Simulation summary

Al₃Si₂Y₂ [C2/m, monoclinic] was studied in MACE-MPA-0 (machine-learned potential), where its volume equals 19.1 Å³/atom. As measured, it has a volume of 19.11 Å³/atom (293 K, diffraction).

AuMgSr [Pnma, orthorhombic] was studied in HSE06 hybrid DFT, where its computed band gap equals 0.00 eV.

Within r2SCAN meta-GGA, BaSrNCl [R3m] is found to have an energy of formation of -1.64 eV/atom.

Within r2SCAN meta-GGA, Ga₂NiPdV₁₂ [Fm-3, cubic] is found to have a density of states within about 0.4 eV of the Fermi level of 1.102 states/eV per atom, a spin polarisation near the Fermi level of 14.41 %, a largest spin moment on one atom of 0.471 μB and an energy of mixing from V6GaNi and V6GaPd in the Pm-3 structure of -7.766 meV/atom.

CGe₄La₄NSc₄ [Cmmm, orthorhombic] was studied in PET-OMAD-S (machine-learned potential), where its volume equals 22.0 Å³/atom.

Within WC, ClHfSe₂Tl [P2₁/m, monoclinic] is found to have a computed smallest direct gap of 1.090 eV.

A two-dimensional structure of AuInTe₂ [Pccm, orthorhombic] (1 layer) was studied in r2SCAN+rVV10, where its ionization energy equals 5.75 eV.

A (0 1 0) slab of Cu₂O₅Y₂ [C2/m, monoclinic] (3.9 Å film) was studied in MS-B86bl, where its computed smallest direct gap equals 0.251 eV.

Within optB88-vdW, CdGeN₂ [I-42d, tetragonal] is found to have a computed widest gap near the Fermi level of 0.701 eV and a computed gap between filled and empty levels of 0.701 eV.

Within DFT-LDA, the (100) surface of Hf2Co2In [P4/mbm] (10.6 Å film) is found to have a work function of 3.93 eV.

A thin (010)-oriented layer of KLi₂Sb (about 14 Å thick (on the ordered crystal's own axes)) was studied in HISS+SOC, where its ionization energy equals 3.35 eV.

Within MS-PBEl, the (001) surface of BaCuSn2 [Cmcm] (6.9 Å film) (remark: doubtful: it includes the strain energy of another functional's geometry) is found to have a surface energy of 0.73 J/m2.

Within HSE06 hybrid DFT, Mo replacing W (site 4 of 5) in C₂N₅V₂W₅ [P3m1, trigonal] (6.67% Mo) is found to have a density of states within about 0.4 eV of the Fermi level of 0.258 states/eV per atom.

A (0001) slab of Pd₂Sn₃ [P6₃/mmc, hexagonal] (13.0 Å film) was studied in DFT (PBEsol), where its surface energy equals 0.92 J/m2.

Si replacing Al (next to 6 Al, 4 Cu and 4 Rh) in Al₃Cu₂Rh [P4/mmm, tetragonal] (1 in 12) was studied in r2SCAN meta-GGA, where its lattice constant a equals 3.017 Å, its lattice constant c equals 8.572 Å, its mean distance from the doped site to its 14 nearest neighbours equals 2.709 Å and its change in volume per atom equals -0.363 %.

A (11-20) slab of AlAs₃In₄N₂ [R3m, rhombohedral] (3.9 Å film) was studied in r2SCAN meta-GGA, where its ionization energy equals 5.34 eV.